First-principles data

YPt2Sn (Fm-3m) was studied in LDA (remark: without LO-TO splitting), where its highest zone-center phonon equals 179 cm-1.

Within PBEsol, β-AgI is found to have an elastic constant C33 of 47.98 GPa, an elastic constant C44 of 5.48 GPa, a Poisson's ratio (Hill average) of 0.413, a longitudinal speed of sound in a polycrystal of 2.706 km/s, a transverse speed of sound in a polycrystal of 1.044 km/s and an elastic Debye temperature of 109.3 K. When it is measured, the C33 is 35.4 GPa (β, single crystal, 298 K, constant electric field), the C44 is 3.7 GPa (wurtzite, 298 K), the Poisson's ratio is 0.4 (β) and the Debye temperature is 116 K (β, single crystal). When AgI (phase not stated) is measured, the longitudinal speed of sound is 2.29 km/s (298 K) and the transverse speed of sound is 0.88 km/s (298 K).

Cd3MgO4 (Pm-3m, no. 221) was studied in PBEsol, where its bulk modulus equals 148 GPa.

Within LDA, half-Heusler LuPdSb (F-43m) is found to have a formation energy of -1.11 eV/atom.

Within revPBE, Pt2Si (I4/mmm, no. 139) (+3% biaxial strain in the (001) plane, other dimensions held) (remark: without LO-TO splitting) is found to have a highest zone-center phonon of 268 cm-1.

Within PBEsol, GaScPAs (P3m1, no. 156) (remark: without LO-TO splitting) is found to have a highest zone-center phonon of 358 cm-1.

InB3N4 (P-43m, no. 215) was studied in GFN1-xTB (tight binding), where its elastic constant C44 equals 142.6 GPa, its Poisson's ratio (Hill average) equals 0.287, its Vickers hardness (empirical estimate) equals 18.67 GPa, its longitudinal speed of sound in a polycrystal equals 8.971 km/s, its transverse speed of sound in a polycrystal equals 4.902 km/s and its elastic Debye temperature equals 807.1 K.

InAlP2 (P3m1) was studied in HSE06, where its computed band gap equals 2.18 eV. In the lab, In0.5Al0.5P (zincblende random alloy, F-43m) shows a smallest direct gap of 2.6 eV (film, low-temperature optical absorption).

WAlCO (P3m1, no. 156) was studied in PET-OMAD-S (machine-learned potential), where its lowest optical phonon at the zone centre (negative if imaginary) equals 81.91 cm⁻¹.

ZnKSb (P63/mmc, no. 194) was studied in HSE06, where its computed smallest direct gap equals 1.310 eV.

Within PBEsol, Cu2BaS2 (I4/mmm, no. 139) (-1.5% biaxial strain in the (001) plane) is found to have a lattice constant a of 3.782 Å, a lattice constant c of 12.56 Å, a density of 6.076 g/cm³, a mean distance to the nearest neighbour of 2.522 Å, a shortest distance from Ba to its first shell of neighbours of 3.187 Å and a longest distance from Ba to its first shell of neighbours of 3.187 Å. Experimentally, unstrained Cu2BaS2 (I4/mmm) has a = 3.91 Å.

Cd2Ca (P6/mmm, no. 191) was studied in PBE, where its formation energy equals -0.34 eV/atom.

Within HSE06@PBE, BN (F-43m) (at 2 GPa) is found to have a computed smallest direct gap of 10.64 eV. Experiment gives BN (hexagonal (h-BN), P63/mmc) a smallest direct gap of 6.4 eV (film, 300 K, photocurrent spectroscopy).

Ni4Lu3YSb4 (P-43m, no. 215) was studied in PBE0 (remark: doubtful: it includes the strain energy of another functional's geometry), where its energy of mixing from LuNiSb and YNiSb in the F-43m structure equals 1.189 meV/atom.

ZrS (P4/nmm, no. 129) (+6.75% shear strain between [100] and [001]) was studied in PBEsol, where its electron-phonon coupling constant λ equals 1.199 and its electrons' mean free path at 300 K equals 2.929 nm.

zinc-blende BP (F-43m, no. 216) (at 8 GPa) was studied in PBEsol, where its hole mass (harmonic mean over directions) equals 0.278 m_e.

Within PBEsol, Mg2PI (R-3m, no. 166) is found to have an electron effective mass of 0.26 m_e.

periclase (MgO) (-1.6% uniaxial strain along [001]) was studied in PET-OMAD-S (machine-learned potential), where its volume equals 9.3 Å³/atom. Experiment gives unstrained MgO (Fm-3m) a volume of 9.34 Å³/atom (diffraction).

Al2CuAg (P3m1, no. 156) was studied in r2SCAN, where its resistivity times mean free path, ρλ (in the basal plane) equals 11.34 10⁻¹⁶ Ω m², its resistivity times mean free path, ρλ (along c) equals 12.68 10⁻¹⁶ Ω m², its Poisson's ratio (Hill average) equals 0.361, its longitudinal speed of sound in a polycrystal equals 4.961 km/s, its transverse speed of sound in a polycrystal equals 2.314 km/s and its elastic Debye temperature equals 314.0 K.

Within PBEsol, rock-salt CdTe (Fm-3m, no. 225) is found to have a density of 7.381 g/cm³, a mean distance to the nearest neighbour of 3.000 Å, a lattice constant a of 6.000 Å and a mean distance from the Cd site to its 6 nearest neighbours of 3.000 Å. Experiment gives CdTe (F-43m) a density of 5.854 g/cm³ (single crystal, 293 K).

C (Fd-3m, no. 227) (-2% biaxial strain in the (001) plane) was studied in GW (G0W0@PBEsol), where its computed smallest direct gap equals 7.213 eV. In experiments on unstrained C (diamond, Fd-3m), the smallest direct gap is 7.12 eV (onset of direct absorption, natural diamond, optical absorption).

WC-type TaN was studied in r2SCAN, where its density of states within about 0.2 eV of the Fermi level equals 0.029 states/eV per atom.

2H-LiNbS2 (P63/mmc) (-1.5% uniaxial strain along [0001]) was studied in GW (G0W0@PBE), where its computed smallest direct gap equals 1.982 eV.

NaAsCO (R3m, no. 160) was studied in SevenNet-l3i5 (machine-learned potential) (remark: without LO-TO splitting), where its highest zone-center phonon equals 2072 cm-1.

AlB2-type TiB2 (P6/mmm, no. 191) was studied in r2SCAN, where its formation energy equals -1.12 eV/atom. Experimentally, TiB2 (P6/mmm) has a formation enthalpy of -315.9 kJ/mol (hexagonal, 298 K).

Al2PAs (P3m1, no. 156) (+1.2% biaxial strain in the (0001) plane) was studied in PBEsol, where its bulk modulus equals 73 GPa.

Within HSE06, RbI (Fm-3m, no. 225) (on the lattice of KI) is found to have a computed smallest direct gap of 5.123 eV. In the lab, unstrained RbI (NaCl structure, Fm-3m) shows a band gap of 6.15 eV.

rock-salt ZrN (Fm-3m, no. 225) (at 2.5 GPa) was studied in optB88-vdW, where its density of states within about 0.2 eV of the Fermi level equals 0.338 states/eV per atom, its mean Fermi velocity equals 10.06 10⁵ m/s, its Drude plasma energy (mean over directions) equals 8.721 eV and its resistivity times mean free path, ρλ (mean over directions) equals 6.673 10⁻¹⁶ Ω m². In the lab, ZrN (Fm-3m) shows a plasma energy of 7.35 eV (film, 295 K, Drude-Lorentz fit to published optical spectra).

Within PBE+D3, rock-salt CaTe (Fm-3m) (+2% biaxial strain in the (001) plane, other dimensions held) is found to have a computed smallest direct gap of 2.631 eV.

Within PBEsol, AlGa2As3 (I-4m2, no. 119) (+2.25% uniaxial strain along [100]) is found to have a hole mass (harmonic mean over directions) of 0.112 m_e, an energy relative to the unstrained cell of 3.705 meV/atom and a uniaxial stress, positive in tension of 2.307 GPa.

MgCa3Ge2 (Pn-3m, no. 224) was studied in PBEsol, where its bulk modulus equals 39 GPa.

zinc-blende SnC (F-43m) was studied in PBEsol, where its density equals 6.811 g/cm³, its mean distance to the nearest neighbour equals 2.179 Å, its lattice constant a equals 5.033 Å and its mean distance from the Sn site to its 4 nearest neighbours equals 2.179 Å.